{"compound": "wurtzite cuprous hydride", "method": "revPBE", "compression modulus [GPa]": 101, "experimental value": "bulk modulus 72 GPa (wurtzite, powder, equation of state from earlier experiment)"}
{"compound": "orthorhombic lead dibromide", "method": "DFT-r2SCAN", "E_form [eV per atom]": -1.1, "experimental value": "formation enthalpy -277.4 kJ/mol (298 K)"}
{"compound": "spinel magnesium chromite", "method": "r2SCAN+U", "remark": "in its own antiferromagnetic order", "magnetic moment per atom [μB/atom]": 0.0}
{"compound": "Li2ZnSnSe4", "space_group": "Pc", "method": "DFT-PBE", "E_form [eV per atom]": -0.8}
{"compound": "WOCl4 (tungsten tetrachloride oxide)", "space_group": "I4", "method": "HSE06+D3", "remark": "D3 may have made this false; the highest polar mode's", "zone-center transverse-optic mode frequency ωTO [cm^-1]": 868}
{"compound": "bcc wolfram", "method": "AM05", "compression modulus [GPa]": 330, "experimental value": "bulk modulus 323.2 GPa (298 K, isothermal)"}
{"compound": "spinel zinc gallium oxide", "method": "DFT-HSE06", "remark": "without LO-TO splitting", "highest phonon wavenumber at q = 0 (without LO–TO splitting) [cm^-1]": 716, "experimental value": "highest zone-centre phonon 706 cm⁻¹ (powder, Raman)"}
{"compound": "CsLaP4O12", "space_group": "P2_1", "system": "r2SCAN-optimized structure", "method": "TASK", "calculated Eg^dir [eV]": 6.81}
{"compound": "V5Ge3", "space_group": "I4/mcm", "method": "rev-vdW-DF2", "V spin moment [μB]": 0.00}
{"compound": "Sr(NO3)2 (strontium dinitrate)", "space_group": "Pa-3", "method": "optB88-vdW", "lattice constant a [Å]": 7.761, "experimental value": "a = 7.83 Å (G2_1 type, cubic)"}
{"compound": "melilite-type dicalcium magnesium disilicate", "method": "PBE0", "E_form [eV per atom]": -3.1, "experimental value": "formation enthalpy -3866 kJ/mol, or -3.339 eV/atom (molten-borate solution calorimetry)"}
{"compound": "famatinite-type Cu3SbSe4", "method": "DFT-PBE", "E_form [eV per atom]": -0.2, "experimental value": "formation enthalpy -178.6 kJ/mol (powder, 298 K, EMF)"}
{"compound": "CsGdZnTe3", "space_group": "Cmcm", "method": "HSE06+D3", "V/N [Å³ per atom]": 34, "experimental value": "volume 35.98 Å³/atom (153 K, diffraction)"}
{"compound": "orthorhombic iridium monosilicide", "method": "revPBE+D3", "lattice constant a [Å]": 5.525, "unit-cell edge length b [Å]": 3.155, "c-axis lattice parameter [Å]": 6.286, "experimental value": "a = 5.558, b = 3.211, c = 6.273 Å (diffraction, on the paper's own axes)"}
{"compound": "double perovskite Cs2TlAgBr6", "method": "rev-vdW-DF2", "E_form [eV per atom]": -1.1}
{"compound": "bixbyite-type dithulium trisulfide", "method": "SCAN", "E_form [eV per atom]": -2.4}
{"compound": "C15 LaPt2", "space_group": "Fd-3m", "method": "BLYP", "magnetic moment per atom [μB/atom]": 0.0}
{"compound": "NaCl-type lithium hydride", "method": "SCAN", "V/N [Å³ per atom]": 8, "experimental value": "volume 8.45 Å³/atom (diffraction)"}
{"compound": "tetragonal zircon bismuth orthovanadate", "space_group": "I4_1/amd", "method": "DFT-r2SCAN", "C33 [GPa]": 288, "C44 [GPa]": 38.0, "C66 [GPa]": 9.6}
{"compound": "NiTa2O6", "space_group": "P42/mnm", "method": "r2SCAN+rVV10", "E_form [eV per atom]": -2.7}
{"compound": "rock-salt ytterbium(III) phosphide", "method": "AM05", "Yb spin moment [μB]": 0.00, "experimental value": "ordered moment 0.79 μB (for Yb)"}
{"compound": "zinc-blende beryllium selenide", "method": "optB86b-vdW", "lattice constant a [Å]": 5.166, "experimental value": "a = 5.139 Å (sphalerite, 298 K)"}
{"compound": "Tl2Hg3Se4", "space_group": "C2/c", "method": "revPBE+D3", "E_form [eV per atom]": -0.2}
{"compound": "zircon-type holmium vanadate", "method": "DFT-r2SCAN", "V/N [Å³ per atom]": 13, "experimental value": "volume 13.30 Å³/atom (diffraction)"}